Simulation summary

| crystal | symmetry | functional | E_f [eV per atom] | lab value |
|---|---|---|---|---|
| WAl₃ | C2/m, monoclinic | r2SCAN meta-GGA | -0.16 | - |
| MgCu2-type HfMo₂ | - | r2SCAN meta-GGA | -0.17 | formation enthalpy -19.2 kJ/mol, or -0.06633 eV/atom (powder, high-temperature direct synthesis calorimetry) |
| SbSI | P-3m1 | r2SCAN+D4 | -0.28 | SbSI (phase not stated): formation enthalpy -25.4 kcal/mol (vapour pressure measurement) |
| ordered Mg₀.₅Zn₀.₅O | Pna2₁, orthorhombic | r2SCAN meta-GGA | -2.25 | - |
| SrSn₂Bi | R3̄m, rhombohedral | r2SCAN meta-GGA | -0.42 | - |
| CsY3Al4Te2 | P-6m2 | r2SCAN meta-GGA | -0.91 | - |
| Mg₈MoCd₇Sn₁₆As₃₂ | P4̄, tetragonal | r2SCAN+rVV10 | -0.26 | - |
| Mg₂Sn₇As₂Te₈ | R3̄m, rhombohedral | r2SCAN meta-GGA | -0.28 | - |
| VW₈ | I4/mmm, tetragonal | r2SCAN meta-GGA | -0.05 | - |
| K₇Ba₈CuNb₈S₃₂ | P1, triclinic | HSEsol | -1.55 | - |
| Mg₆ZnAlSbTe₇ | Pm, monoclinic | r2SCAN+rVV10 | -0.84 | - |
| NiGaF7 | Pmma | r2SCAN+rVV10 | -2.15 | - |